Calculated properties

orthorhombic Zr₃NbTi₄Si₈ (zirconium niobium titanium silicide) (Pmm2, no. 25)
functional: AM05
near-Fermi-level density of states (DOS, window half-width ≈ 0.4 eV): 0.583 states/eV per atom

trigonal CdZnS₂ (cadmium zinc sulfide) (P3m1, no. 156), (11-20) surface plane, 5.9 Å thin film
functional: HSE06@PBE
ionization energy: 6.87 eV

tetragonal HfZrTi₂O₈ (hafnium zirconium titanium oxide) (I-4m2, no. 119), neutral vacant Ti site (Va_Ti) (site 2 of 2), 36 atoms per supercell
functional: PW91
total magnetic moment per cell: 4 μB
largest local magnetic moment (spin contribution): 0.724 μB

monoclinic In₄PAs₃ (Pm, no. 6)
functional: MACE-MPA-0 (machine-learned potential)
GH: 23.88 GPa
modulus of elasticity (Hill average): 62.73 GPa
Poisson's ratio (Hill): 0.314
empirically estimated Vickers hardness: 3.606 GPa
longitudinal sound speed in the polycrystalline material: 4.135 km/s
S-wave velocity of the polycrystalline material: 2.155 km/s

tetragonal Pt-Cu-Al compound PtCuAl₄ (I422, no. 97), Ga substituting for Al (Ga_Al), 1-in-16 replacement
functional: PBE
near-Fermi-level density of states (DOS, window half-width ≈ 0.4 eV): 0.372 states/eV per atom

NiAs-type PtSb
functional: PBE
volume per atom: 21.4 Å3/atom
measured: volume 20.20 Å³/atom (diffraction)

(100) orthorhombic Ni-Cu-Al compound NiCuAl surface (Imm2, no. 44), 9.7 Å thin film
functional: PBEsol
remark: doubtful: it includes the strain energy of another functional's geometry
surface energy γ: 2.15 J/m^2

trigonal WTaSi₂C₄ (P3m1, no. 156), P substituting for C (P_C) (next to 3 Si and 1 Ta), 1-in-16 replacement
functional: r2SCAN
lattice parameter along the a axis: 3.186 Å
lattice parameter c: 11.17 Å
mean dopant–neighbour distance over the 4 closest atoms: 2.291 Å
relative change in volume per atom: 2.814 %

tetragonal CdK₂SiSe₄ (I-4, no. 82), Bi substituting for Cd (Bi_Cd), 1-in-4 replacement
functional: HSE06@PBE
total magnetic moment per cell: 1 μB
largest local magnetic moment (spin contribution): 0.238 μB

cubic Ag₃SbO₄ (P-43n, no. 218)
functional: PBEsol+D3(BJ)
near-Fermi-level density of states (DOS, window half-width ≈ 0.4 eV): 0.411 states/eV per atom

tetragonal Fe-Co-Pd compound FeCoPd (I4mm, no. 107)
functional: AM05
magnetic moment: 1.63 μ_B/atom

Na4LiF5 (R-3m)
functional: HSE06@PBE
calculated width of the largest electronic gap close to EF: 8.663 eV
calculated ε(lowest unoccupied) − ε(highest occupied): 8.663 eV

orthorhombic Ge₂SSe (Pmc2₁, no. 26), nanosheet, 2L
functional: rev-vdW-DF2
mean NN distance: 2.480 Å
vertical height h between the lowest and highest atoms: 7.999 Å
mean layer spacing: 5.375 Å

rhombohedral Li₄CdP₂ (lithium cadmium phosphide) (R-3m, no. 166), (11-20) surface plane, 10.9 Å thin film
functional: r2SCAN
EA: 3.35 eV

tetragonal Pt-Co-Al compound PtCoAl (I4mm, no. 107)
functional: PBE
remark: doubtful: it includes the strain energy of another functional's geometry
formation enthalpy: -0.43 eV atom⁻¹

TaWMoS₆ (tantalum tungsten molybdenum sulfide), nanosheet
functional: r2SCAN
near-Fermi-level density of states (DOS, window half-width ≈ 0.4 eV): 0.268 states/eV per atom